Compound  Symmetry  Theory  Volume per atom [Å³/atom]  measured
delafossite LaCuO2  R-3m  LDA+U  17  volume 18.10 Å³/atom (diffraction)
Ni₅Pt₂Rh  I4/mmm  MACE-MPA-0 (machine-learned potential)  13  -
AgW₆  R-3  r2SCAN  16  -
Al₂InY  P4/mmm  r2SCAN  21  -
Ta4RhSn  I422  PET-OMAD-S (machine-learned potential)  18  -
AuCu5AgIn2  Cm  PET-OMat-S (machine-learned potential)  15  -
LuN₃W  C2/c  PBEsol  15  -
AsO₈PSc₂  Amm2  SevenNet-l3i5 (machine-learned potential)  13  -
Fe₂RhZr₃  P4/mmm  PBEsol  16  -
AuIn  P6₃/mmc  r2SCAN  22  -
Ge₃LaPt  I4mm  r2SCAN+SOC  20  -
rhombohedral lead(II) zirconate  R3c  PBEsol  14  PbZrO3 (Pbam): volume 14.27 Å³/atom (100 K, diffraction)
K2MgSnTe4  I-42m  PET-OMat-S+D3(BJ) (machine-learned potential)  33  -
BPt₂Rh  Pmmn  PBEsol  13  -
In₂Rh  I4/mcm  MACE-MPA-0 (machine-learned potential)  21  -
CdHg₃Mg₂O₆  P1  MACE-MPA-0 (machine-learned potential)  16  -
GeNiRu₂Si₂  P4/mmm  PBEsol  12  -
Cl₆CsFrTe  F-43m  MS2  34  -
Al₃CoSn₂Zr₃  P-62m  r2SCAN  19  -
AgAu₃Pd₄Zn₂  Amm2  SG4  15  -
AlPt₅  C2/m  MEAM (force field)  15  -
Li2ZnSiSeSTe2  P1  WC  24  -
Al₂GeTe  I-42d  MACE-MPA-0 (machine-learned potential)  27  -
Ba2SnGe  Amm2  LDA  34  -
As₃PPd₂Sr  Imm2  MACE-MPA-0 (machine-learned potential)  23  -
Pb₄S₃  C2/m  SevenNet-l3i5 (machine-learned potential)  28  -
AuO  P2₁/c  r2SCAN  15  -
Au₂Ga₂Ni  P3m1  PET-OMat-S (machine-learned potential)  17  -
BiSbTa₁₀  C2/m  PBEsol  18  -
Br₅ClIrRb₂  I4mm  PET-OMat-S (machine-learned potential)  33  -
AuH₂Li  R-3m  PBEsol  10  -
BaO₃Pd  C2/m  MACE-MPA-0+D3(BJ) (machine-learned potential)  15  -